When BaSr₂Ti₃O₉ (space group P-3m1, No. 164) (ε_biax = -2% in the (0001) plane) is calculated with DFT (PBE), the lattice constant a is 5.508 Å, the lattice parameter c is 6.960 Å, the D_calc is 5.449 g/cm³, the mean nearest-neighbour distance is 2.125 Å, the minimum first-shell coordination distance d_min of O is 1.965 Å and the largest O–ligand distance in the first coordination shell is 1.972 Å.
When LiBiO3 (space group R-3c) is calculated with DFT (PBE), the lattice constant a is 5.452 Å, the lattice parameter c is 14.45 Å, the D_calc is 7.066 g/cm³ and the mean nearest-neighbour distance is 1.967 Å.
When huebnerite manganese(II) tungstate (spin-paired calculation) is calculated with DFT (PBEsol), the lattice constant a is 4.506 Å, the b-axis length is 5.481 Å, the lattice parameter c is 4.746 Å, the D_calc is 8.578 g/cm³ and the mean nearest-neighbour distance is 1.902 Å. In the lab, MnWO4 (P2/c) shows a = 4.83, b = 5.76, c = 4.994 Å (X-ray diffraction, on the paper's own axes). In the lab, MnWO4 (huebnerite, P2/c) shows a density of 7.265 g/cm³ (single crystal, calculated from unit cell).
We ran DFT (PBE) on Sr2ZrHfO6 (space group Amm2) (at 2 GPa) and found that its lattice constant a is 8.275 Å, its b-axis length is 5.849 Å, its lattice parameter c is 5.872 Å, its D_calc is 6.321 g/cm³, its mean nearest-neighbour distance is 2.184 Å and its minimum first-shell coordination distance d_min of O is 2.043 Å.
We ran DFT (PBE) on hexavanadium tridecaoxide (V₆O₁₃) (space group C2/m, No. 12) (ε_biax = -0.5% in the (001) plane) and found that its lattice constant a is 11.88 Å, its b-axis length is 3.662 Å, its lattice parameter c is 10.30 Å, its D_calc is 3.875 g/cm³, its mean nearest-neighbour distance is 1.759 Å and its minimum first-shell coordination distance d_min of O is 1.643 Å. In experiments on V6O13 (C2/m), a = 11.922, b = 3.68, c = 10.138 Å (on the paper's own axes). In experiments on unstrained V6O13 (monoclinic, C2/m), the density is 3.9 g/cm³.
We ran r2SCAN+D3(BJ) on ZrReS₂Te₂ (space group P-6m2, No. 187) and found that its lattice constant a is 3.413 Å, its lattice parameter c is 13.61 Å, its D_calc is 7.216 g/cm³, its mean nearest-neighbour distance is 2.663 Å, its minimum first-shell coordination distance d_min of S is 2.418 Å and its largest S–ligand distance in the first coordination shell is 2.418 Å.
We ran r2SCAN meta-GGA on NiAgCu₂ (space group I-4m2, No. 119) (-2.4% uniaxial deformation along [110]) and found that its lattice constant a is 3.663 Å, its lattice parameter c is 7.475 Å, its D_calc is 9.726 g/cm³, its mean nearest-neighbour distance is 2.560 Å, its minimum first-shell coordination distance d_min of Cu is 2.560 Å and its largest Cu–ligand distance in the first coordination shell is 2.620 Å.
We ran rev-vdW-DF2 on ordered In₀.₅Ga₀.₅Se (space group P3m1, No. 156) (+3% uniaxial deformation along [11-20]) and found that its lattice constant a is 3.924 Å, its lattice parameter c is 32.54 Å, its D_calc is 5.147 g/cm³, its mean nearest-neighbour distance is 2.574 Å, its minimum first-shell coordination distance d_min of In is 2.635 Å and its largest In–ligand distance in the first coordination shell is 2.799 Å.
We ran DFT (PBE) on Zr₂O₃S (space group Pmm2, No. 25) (ε_biax = -2% in the (001) plane) and found that its lattice constant a is 3.877 Å, its b-axis length is 7.101 Å, its lattice parameter c is 7.289 Å, its D_calc is 4.344 g/cm³, its mean nearest-neighbour distance is 2.088 Å and its minimum first-shell coordination distance d_min of S is 2.568 Å.
We ran r2SCAN meta-GGA on TaNb₅C₆ (space group P-6, No. 174) (ε_biax = +2% in the (0001) plane) and found that its lattice constant a is 5.417 Å, its lattice parameter c is 5.910 Å, its D_calc is 7.933 g/cm³, its mean nearest-neighbour distance is 2.179 Å, its minimum first-shell coordination distance d_min of Nb is 2.157 Å and its largest Nb–ligand distance in the first coordination shell is 2.238 Å.
We ran DFT (PBEsol) on ordered In₀.₅Ga₀.₃₇₅Al₀.₁₂₅N (space group P-4, No. 81) (ε_biax = +2% in the (001) plane) and found that its lattice constant a is 4.823 Å, its lattice parameter c is 9.171 Å, its D_calc is 6.284 g/cm³, its mean nearest-neighbour distance is 2.002 Å, its minimum first-shell coordination distance d_min of In is 2.146 Å and its largest In–ligand distance in the first coordination shell is 2.163 Å.
When Cd₄HgZnS₆ (space group Cm, No. 8) (2 GPa) is calculated with DFT (PBE), the lattice constant a is 17.91 Å, the b-axis length is 4.086 Å, the lattice parameter c is 8.201 Å, the D_calc is 5.164 g/cm³, the mean nearest-neighbour distance is 2.472 Å and the minimum first-shell coordination distance d_min of Hg is 2.547 Å.
We ran DFT (PBEsol) on hexagonal gadolinium(III) oxide (ε_biax = +0.5% in the (0001) plane) and found that its lattice constant a is 3.724 Å, its lattice parameter c is 5.800 Å, its D_calc is 8.641 g/cm³, its mean nearest-neighbour distance is 2.306 Å, its minimum first-shell coordination distance d_min of Gd is 2.236 Å and its largest Gd–ligand distance in the first coordination shell is 2.585 Å. Experiment gives unstrained Gd2O3 (cubic D5_3, Ia-3) a density of 7.407 g/cm³.
We ran DFT (PBE) on Ti3C2Si (space group P63/mmc) (-0.75% biaxial strain in the (11-20) plane) and found that its lattice constant a is 3.059 Å, its lattice parameter c is 17.59 Å, its D_calc is 4.532 g/cm³, its mean nearest-neighbour distance is 2.197 Å, its minimum first-shell coordination distance d_min of C is 2.081 Å and its largest C–ligand distance in the first coordination shell is 2.187 Å. In experiments on unstrained Ti3C2Si (P63/mmc), the density is 4.53 g/cm³ (theoretical (full) density). In experiments on unstrained Ti3C2Si (Ti3C2Si type, P63/mmc), a = 3.068, c = 17.67 Å.
When CoNi₃ (space group R-3m, No. 166) (-0.5% uniaxial deformation along [0001]) is calculated with DFT (PBEsol), the lattice constant a is 2.446 Å, the lattice parameter c is 23.93 Å, the D_calc is 9.438 g/cm³, the mean nearest-neighbour distance is 2.436 Å, the minimum first-shell coordination distance d_min of Co is 2.433 Å and the largest Co–ligand distance in the first coordination shell is 2.446 Å.
When MnFePd₆ (space group P4/mmm, No. 123) (ε_biax = -1.5% in the (001) plane) is calculated with DFT (PBEsol), the lattice constant a is 5.345 Å, the lattice parameter c is 3.910 Å, the D_calc is 11.14 g/cm³, the mean nearest-neighbour distance is 2.663 Å, the minimum first-shell coordination distance d_min of Mn is 2.672 Å and the largest Mn–ligand distance in the first coordination shell is 2.728 Å.
We ran DFT (PBEsol) on Na₂Zn₂SiSe (space group P4mm, No. 99) (ε_biax = +3% in the (001) plane) and found that its lattice constant a is 4.285 Å, its lattice parameter c is 6.927 Å, its D_calc is 3.706 g/cm³, its mean nearest-neighbour distance is 2.695 Å, its minimum first-shell coordination distance d_min of Se is 2.788 Å and its largest Se–ligand distance in the first coordination shell is 3.125 Å.
We ran PBE+D3(BJ) on ZnGePAs (space group R3m) (at 2 GPa) and found that its lattice constant a is 3.894 Å, its lattice parameter c is 18.94 Å, its D_calc is 4.885 g/cm³, its mean nearest-neighbour distance is 2.332 Å and its average Zn-site bond length (3 nearest neighbors) is 2.295 Å.
When Co2AgInAs7 (space group P21/m) is calculated with DFT (PBE), the lattice constant a is 6.765 Å, the b-axis length is 10.45 Å, the lattice parameter c is 6.771 Å and the angle β between the conventional lattice vectors a and c is 109.3 deg.
We ran DFT (PBEsol) on CeB₃C₃ (space group R3m, No. 160) (ε_biax = -3% in the (0001) plane) and found that its lattice constant a is 5.843 Å, its lattice parameter c is 6.480 Å, its D_calc is 5.423 g/cm³, its mean nearest-neighbour distance is 1.656 Å, its minimum first-shell coordination distance d_min of B is 1.527 Å and its largest B–ligand distance in the first coordination shell is 1.593 Å.
When Pd₈In₃Sn (space group P-6m2, No. 187) (8 GPa) is calculated with r2SCAN meta-GGA, the lattice constant a is 4.473 Å, the lattice parameter c is 11.06 Å, the D_calc is 11.39 g/cm³, the mean nearest-neighbour distance is 2.643 Å, the minimum first-shell coordination distance d_min of Sn is 2.583 Å and the largest Sn–ligand distance in the first coordination shell is 2.929 Å.
When Hf6CN5 (space group C2/m) (+0.8% uniaxial strain along [100]) is calculated with r2SCAN meta-GGA, the lattice constant a is 14.11 Å, the b-axis length is 3.200 Å, the lattice parameter c is 6.401 Å, the D_calc is 13.63 g/cm³, the mean nearest-neighbour distance is 2.247 Å and the minimum first-shell coordination distance d_min of Hf is 2.235 Å.
When YScAuGa (space group P-43m, No. 215) (6 GPa) is calculated with DFT (PBEsol), the lattice constant a is 6.762 Å, the D_calc is 8.605 g/cm³, the mean nearest-neighbour distance is 2.891 Å, the minimum first-shell coordination distance d_min of Y is 2.872 Å, the largest Y–ligand distance in the first coordination shell is 2.984 Å and the (V − V0)/V0 is -5.704 %.
When ε-indium sulphide is calculated with DFT (PBE), the lattice constant a is 6.652 Å, the lattice parameter c is 17.85 Å, the D_calc is 4.745 g/cm³ and the mean nearest-neighbour distance is 2.588 Å. When it is measured, a = 6.561, c = 17.57 Å (diffraction). When In2S3 (β, I41/amd) is measured, the density is 4.613 g/cm³ (single crystal).
When V2Mo2Ge3Si5 (space group Amm2) is calculated with r2SCAN meta-GGA, the lattice constant a is 9.093 Å, the b-axis length is 4.553 Å, the lattice parameter c is 7.922 Å, the D_calc is 6.604 g/cm³ and the mean nearest-neighbour distance is 2.582 Å.
We ran DFT (PBE) on wurtzite MgTe (space group P63mc) and found that its lattice constant a is 4.607 Å, its lattice parameter c is 7.499 Å, its D_calc is 3.660 g/cm³, its mean nearest-neighbour distance is 2.817 Å, its minimum first-shell coordination distance d_min of Mg is 2.817 Å and its largest Mg–ligand distance in the first coordination shell is 2.822 Å. In experiments on it, a = 4.52, c = 7.33 Å (wurtzite) and the density is 3.86 g/cm³ (wurtzite, calculated (X-ray) density).
When InSbSeTe₂ (space group Imm2, No. 44) (ε_biax = +2.4% in the (001) plane) is calculated with DFT (PBEsol), the lattice constant a is 4.363 Å, the b-axis length is 6.200 Å, the lattice parameter c is 21.55 Å, the D_calc is 6.502 g/cm³, the mean nearest-neighbour distance is 2.989 Å and the minimum first-shell coordination distance d_min of In is 2.958 Å.
We ran DFT (PBEsol) on CuIn₂Sn₂ (space group C2/c, No. 15) (-3% uniaxial deformation along [010]) and found that its lattice constant a is 6.319 Å, its b-axis length is 11.44 Å, its lattice parameter c is 6.257 Å, its D_calc is 7.797 g/cm³, its mean nearest-neighbour distance is 2.710 Å and its minimum first-shell coordination distance d_min of Sn is 2.687 Å.
We ran DFT (PBEsol) on ordered Hf₀.₅Zr₀.₂₅Ti₀.₂₅N (space group P2/m, No. 10) (ε_biax = -1% in the (100) plane) and found that its lattice constant a is 5.480 Å, its b-axis length is 3.120 Å, its lattice parameter c is 5.396 Å, its D_calc is 10.52 g/cm³, its mean nearest-neighbour distance is 2.205 Å and its minimum first-shell coordination distance d_min of Zr is 2.239 Å.
When Pt₃PdSi₄ (space group Pm, No. 6) (+1% uniaxial deformation along [100]) is calculated with DFT (PBE), the lattice constant a is 5.704 Å, the b-axis length is 3.577 Å, the lattice parameter c is 6.019 Å, the D_calc is 10.87 g/cm³, the mean nearest-neighbour distance is 2.446 Å and the minimum first-shell coordination distance d_min of Si is 2.436 Å.
When magnesium metagermanate (MgGeO₃) (space group R32, No. 155) (ε_biax = +0.8% in the (11-20) plane) is calculated with r2SCAN meta-GGA, the lattice constant a is 5.014 Å, the lattice parameter c is 13.46 Å, the D_calc is 4.962 g/cm³, the mean nearest-neighbour distance is 1.929 Å, the minimum first-shell coordination distance d_min of Mg is 1.975 Å and the largest Mg–ligand distance in the first coordination shell is 2.196 Å. In experiments on unstrained MgGeO3 (ilmenite, R-3), the density is 4.97 g/cm³.
When spinel CdCr2S4 (space group Fd-3m) is calculated with DFT (PBE), the lattice constant a is 10.31 Å, the D_calc is 4.177 g/cm³, the mean nearest-neighbour distance is 2.437 Å, the minimum first-shell coordination distance d_min of Cd is 2.519 Å and the largest Cd–ligand distance in the first coordination shell is 2.519 Å. Experimentally, it has a = 10.19 Å (spinel) and a density of 4.26 g/cm³ (spinel, X-ray).